| compound | space group | case | theory | remark | result | measured |
|---|---|---|---|---|---|---|
| LiTaF3 | P63/mmc | -1.6% uniaxial strain along [1-100] | DFT (r2SCAN) | - | density of electronic states g(E) within roughly 0.2 eV on either side of the Fermi level 0.964 states/eV per atom; energy difference ΔE with respect to the unstrained lattice -0.012 meV/atom; uniaxial stress (tension positive) -0.010 GPa | - |
| Mn3Sn | P6_3/mmc | -0.5% biaxial strain in the (0001) plane | DFT (PBE) | - | total magnetic moment per atom 1.3 μB per atom | - |
| In4GaAlP6 | Cm | - | PBE+D3(BJ) | doubtful: it includes the strain energy of another functional's geometry | ΔHf -0.3 eV/atom | - |
| B2 PdAl | Pm-3m | -0.5% biaxial strain in the (110) plane | DFT (PBEsol) | without LO-TO splitting | ω_max(Γ) 250 cm^-1 | - |
| KFeTiF6 | Imma | - | PBE+U | - | total magnetic moment per atom 0.6 μB per atom | - |
| CoCuRh4O8 | F-43m | -2.25% uniaxial strain along [001], other dimensions held | PET-OMat-S (machine-learned potential) | - | energy difference ΔE with respect to the unstrained lattice 4.028 meV/atom; uniaxial stress (tension positive) -5.075 GPa | - |
| ordered W0.75Mo0.25O3 | Pmm2 | +1.5% uniaxial strain along [001] | DFT (PBEsol) | - | energy difference ΔE with respect to the unstrained lattice 1.327 meV/atom; uniaxial stress (tension positive) 2.186 GPa | - |
| SnBiSbTe4 | - | two-dimensional (2D) nanosheet | hybrid DFT (HSE06) | doubtful: the step to a band edge, which was taken from another method's bands, may not hold here | E_vac − E_CBM 4.1 eV | - |
| wurtzite Si0.5Ge0.5 | - | - | DFT (r2SCAN) | without LO-TO splitting | ω_max(Γ) 413 cm^-1 | Si0.5Ge0.5 (diamond-type random alloy, Fd-3m): highest zone-centre phonon 490 cm⁻¹ (film, 300 K, Raman scattering) |
| ordered K0.5Li0.5HO | C2 | - | PBEsol+D3(BJ) | doubtful: it relaxed to a cell whose proportions differ from the given one's by over 8% | average volume per atom 11 Å3/atom | - |
| ordered Mg0.5Zn0.5O | P3m1 | +3% biaxial strain in the (0001) plane | rSCAN | - | energy difference ΔE with respect to the unstrained lattice 11.95 meV/atom; mean in-plane stress σ∥ (positive = tensile) 5.055 GPa | - |
| VTaC2 | P4/mmm | - | AM05 | - | density of electronic states g(E) within roughly 0.2 eV on either side of the Fermi level 0.487 states/eV per atom; mean Fermi speed 5.343 10⁵ m/s; Voigt–Reuss–Hill shear modulus 231.9 GPa; VRH-averaged elastic modulus E 563.9 GPa; stiffness matrix element C11 639.5 GPa; stiffness matrix element C12 238.2 GPa | - |